At the PET-OMat-S (machine-learned potential) level, Ge5C3 (space group P-43m) shows a v_L (polycrystal) of 6.577 km/s, a shear sound speed (polycrystalline) of 3.973 km/s and an elastic-constant Debye temperature T_D of 533.6 K.
According to PBEsol, a monoclinic Mg2Be4P3N(010) slab (space group Cm, No. 8) (3.5 Å thick film) has a valence band maximum below the vacuum level of 5.37 eV.
According to PBEsol, a neutral germanium vacancy defect (VGe) in rhombohedral ordered Sn0.5Ge0.25Si0.25 (space group R3m, No. 160) (28-atom cell, chemical potentials of the pure elements) has an E_form of 1.66 eV.
At the PBE level, TiCrO4 (space group Cmmm) shows a formation enthalpy of -2.44 eV atom⁻¹.
At the PBE level, a neutral Zn vacancy in Mg3Zn2O5 (space group R-3m) (40-atom cell) shows an average nearest-neighbor outward relaxation at the defect site of 0.090 angstrom and a largest atomic shift in the host crystal of 0.102 angstrom.
At the PBE level, a trigonal GaAl5N6(10-10) slab (space group P31m, No. 157) (4.7 Å thick film) shows an E_surf of 2.28 J/m^2.
According to revPBE, a hexagonal ordered Ta0.5Nb0.5C(11-20) slab (space group P-6m2, No. 187) (7.4 Å thick film) has a work function of 3.93 eV.
According to PBEsol, a tetragonal MnAu4(110) slab (space group I4/m, No. 87) (9.1 Å thick film) has an E_surf of 1.43 J/m^2.
At the PET-OMat-S (machine-learned potential) level, the (11-20) surface of TiMoNH (space group R3m) (5.9 Å film) shows an E_surf of 2.13 J/m^2.
At the r²SCAN+D3(BJ)-ATM level, an orthorhombic Sc2TaNbO8(010) slab (space group Cmmm, No. 65) (3.5 Å thick film) shows an E_surf of 1.18 J/m^2.
At the PET-OMat-S+D3(BJ) (machine-learned potential) level, rock-salt caesium chloride (space group Fm-3m, No. 225) shows a V/N of 42.5 Å³ per atom. In the lab, it shows a volume of 43.24 Å³/atom (diffraction).
At the AM05 level, a neutral antimony vacancy defect (VSb) in orthorhombic Pb4Ti2Sb2O13 (space group Imm2, No. 44) (42-atom cell, chemical potentials of the pure elements) (remark: doubtful: it includes the strain energy of another functional's geometry) shows an E_form of 9.85 eV.
At the r2SCAN level, silver incorporated on the mercury sublattice (AgHg) in cubic HgMnO3 (space group Pm-3m, No. 221) (12.5% Ag-doped) shows a total magnetization of the cell of 24.76 μB and a maximum atom-resolved spin moment of 2.387 μB.
According to LDA, vanadium incorporated on the titanium sublattice in orthorhombic MgTiN2 (space group Pnma, No. 62) (25% V-doped) (remark: doubtful: the moment doesn't fit the electron count, so bands are partly filled on this k-mesh) has a theoretical highest occupied to lowest unoccupied eigenvalue gap of 0.000 eV.
At the PBEsol level, monoclinic Ti3CN2 (space group C2/m, No. 12) shows a V/N of 9.5 Å³ per atom.
At the PBE+D3 level, a neutral indium vacancy defect (VIn) (next to 1 Ga and 3 S) in trigonal InGaSSe (space group P3m1, No. 156) (supercell size: 32 atoms) (remark: doubtful) shows a total magnetization of the cell of 0.295 μB and a maximum atom-resolved spin moment of 0.087 μB.
At the LDA level, a 2D slab of orthorhombic thallium monoiodide (space group Cmcm, No. 63) (1 ML) shows a valence band maximum below the vacuum level of 5.49 eV. In experiments on TlI (Cmcm), the ionisation energy is 5.6 eV (photoelectric emission).
At the PBEsol level, the (100) facet of rutile (titanium(IV) oxide) (6.9 Å thick film) shows a theoretical bandgap of 2.12 eV. In experiments on bulk TiO2 (rutile, P42/mnm), the band gap is 3.05 eV.
According to revPBE, a monoclinic NiCu(100) slab (space group C2/m, No. 12) (4.0 Å thick film) has a theoretical bandgap of 0.00 eV.
According to r2SCAN, the (010) surface of NbSn2 (space group Fddd) (4.9 Å film) has a work function of 3.99 eV.
According to PET-OMAD-S (machine-learned potential), tetragonal NaAg2SbS4 (space group I-42m, No. 121) has a Voigt–Reuss–Hill shear modulus of 8.08 GPa, a Young's modulus E in the Hill approximation of 22.68 GPa, a single-crystal elastic constant C11 of 55.17 GPa, a single-crystal elastic constant C12 of 41.33 GPa, a single-crystal elastic constant C13 of 37.78 GPa and a single-crystal elastic constant C33 of 36.67 GPa.
According to PBE, a neutral nitrogen vacancy defect (VN) (next to 6 Al) in rhombohedral ordered Ga0.25Al0.75N (space group R-3m, No. 166) (32-atom cell, chemical potentials of the pure elements) has an E_form of 5.16 eV.
At the LDA level, a rock-salt zinc monoxide(110) slab (space group Fm-3m, No. 225) (10.6 Å thick film) (remark: doubtful: it includes the strain energy of another functional's geometry) shows an E_surf of 1.85 J/m^2.
At the PBE level, a hexagonal scandium monophosphide(11-20) slab (space group P6_3/mmc, No. 194) (9.2 Å thick film) shows a density of states within about 0.2 eV of the Fermi energy of 0.283 states/eV per atom.
According to PBE0@PBE, a sheet of BaSnF4 (space group P4/nmm) (1 layer) has a theoretical minimum direct band gap of 6.382 eV.
According to PET-OMat-S+D3(BJ) (machine-learned potential), a 2D slab of monoclinic Ge5SiP6 (space group Cm, No. 8) (1 ML) has a formation enthalpy of 0.04 eV atom⁻¹.
At the r²SCANh level, a 2D slab of monoclinic W2Mo3S3Se7 (space group Cm, No. 8) (1 ML) (remark: doubtful) shows an EA of 3.81 eV.
At the r2SCAN level, an orthorhombic TaNb2CN2(010) slab (space group Imm2, No. 44) (4.4 Å thick film) (remark: doubtful: it includes the strain energy of another functional's geometry) shows an E_surf of 1.16 J/m^2.
At the r2SCAN level, a hexagonal ZrWC2(11-20) slab (space group P-6m2, No. 187) (6.1 Å thick film) (remark: doubtful: it includes the strain energy of another functional's geometry) shows an E_surf of 2.53 J/m^2.
According to PET-MAD-S 1.6 (machine-learned potential), trigonal ordered Cd0.5Hg0.5Te (space group P3m1, No. 156) has a V/N of 35.4 Å³ per atom.
According to PBE, a sheet of In2SeS (space group P-3m1) (2 layers) has an EA of 4.62 eV.
According to PBEsol, tetragonal CsTiI2Cl (space group P4/mmm, No. 123) has a theoretical bandgap of 0.00 eV.